DFT results

Crystal  Space group  Case  Theory  Remark  Result  lab value
InAl2Sb2As  No. 156  -  LDA  doubtful: the gap is so narrow that the bands may be inverted  electron effective mass m* 0.04 mₑ  -
ordered Mg0.5Zn0.5Se  No. 160  -  PBE  -  frequency of the lowest Γ-point optical mode (negative values denote imaginary frequencies) 51.97 1/cm  -
B2 ZnAu  No. 221  in the TiAu lattice  r²SCAN  -  density of states within about 0.2 eV of the Fermi energy 0.240 states/eV per atom; average vF 15.76 10⁵ m/s  -
TaWMo2N4  No. 156  -  PET-OMat-S (machine-learned potential)  -  GH 207.8 GPa; VRH Young's modulus 519.8 GPa; elastic stiffness constant C11 602.1 GPa; elastic stiffness constant C12 244.7 GPa; elastic stiffness constant C13 179.1 GPa; elastic stiffness constant C33 716.7 GPa  -
Co4HfZrSi4  No. 12  -  PBE  -  enthalpy of formation -0.79 eV/atom  -
rhombohedral GeTe  -  -  r2SCAN+rVV10  -  enthalpy of formation -0.04 eV/atom  formation enthalpy -33.5 kJ/mol
ferroelectric LiNbO3  R3c  at 3 GPa  LDA  -  computed smallest direct gap 3.540 eV  LiNbO3 (R3c) at ambient pressure: smallest direct gap 4.0 eV (single crystal, 298 K, direct transition)
SnGe2O6  No. 5  ordered, space group P1, 33% unlike pairs  MACE-MPA-0 (machine-learned potential)  -  energy relative to the C2 ordering with 67% unlike pairs 10.66 meV per atom  -
CdZnSe2  P3m1  -  HSE06@PBE  -  computed band gap 1.62 eV  CdZnSe2 (alloy, F-43m): band gap 2.1 eV (experimental value quoted from Adachi's 2009 compilation)
wurtzite ZnO  No. 186  -  PBEsol  -  computed band gap 0.68 eV  band gap 3.2 eV (300 K)
LuBi2  No. 64  -  LAK  -  density of states within about 0.4 eV of the Fermi energy 0.359 states/eV per atom  -
hcp Pd  No. 194  -  PBE  -  cell volume per atom 15.6 Å³ per atom  Pd (Fm-3m): volume 14.75 Å³/atom (diffraction)
Au3AgSn4  R3  -  r²SCAN  -  computed band gap 0.00 eV  -
ordered Mg0.75Zn0.25Te  No. 65  uniaxial strain ∥ [001]: -1.5%  PBEsol  doubtful: the gap is so narrow that the bands may be crossed or inverted  computed smallest direct gap 0.250 eV  -
TaRu2Co  No. 123  -  PBE  -  density 13.18 g/cm3; average nearest-neighbor distance 2.700 Å; lattice constant a 3.818 Å; c lattice constant 3.820 Å; ⟨dNN⟩ (Ta site, 12-fold coordination) 2.700 Å  -
SnSrHf2O6  No. 38  -  PBE  doubtful  hole effective mass (harmonic mean over directions) 1.253 mₑ  -